Computed values

We ran PBE on a two-dimensional (2D) nanosheet of ordered SnSe0.5S1.5 and found that its wavenumber of the lowest-lying optical phonon at the Brillouin zone centre (negative if imaginary) is 65.07 cm⁻¹.

When ScIn3N4 (Cm) is calculated with PBEsol, the a-axis lattice constant is 12.80 Å, the lattice constant b is 3.532 Å, the lattice constant c is 6.100 Å, the calculated density is 6.098 g cm⁻³, the mean distance to the closest neighbouring atom is 2.126 Å and the angle β between the conventional lattice vectors a and c is 118.4 degrees.

We ran PBEsol on Al3In2N6Y (Cm) and found that its a-axis lattice constant is 12.34 Å, its lattice constant b is 3.344 Å, its lattice constant c is 7.839 Å, its calculated density is 5.112 g cm⁻³, its mean distance to the closest neighbouring atom is 1.960 Å and its angle β between the conventional lattice vectors a and c is 103.9 degrees.

When O10Sn3Ti2 (Cmmm) is calculated with HSE06+D3(BJ), the calculated minimum vertical band gap is 3.315 eV.

When diiron nitride (P-31m) is calculated with PBEsol, the density of electronic states g(E) within roughly 0.2 eV on either side of the Fermi level is 1.029 states/eV per atom, the spin polarisation of the electronic states near the Fermi level is -52.20 % and the largest on-site spin moment is 1.422 Bohr magnetons. Experiment gives Fe2N (Pbcn) an ordered moment of 0.06 μB (for Fe, average moment per Fe).

We ran PBEsol on CsCl-type LiAu (Pm-3m) and found that its density of electronic states g(E) within roughly 0.2 eV on either side of the Fermi level is 0.246 states/eV per atom.

When AlCr6Si (Pm-3) is calculated with PBE, the enthalpy of formation is -0.21 eV/atom.

We ran PBEsol on Janus PtSSe and found that its Fermi-surface average of vF is 4.060 10⁵ m/s.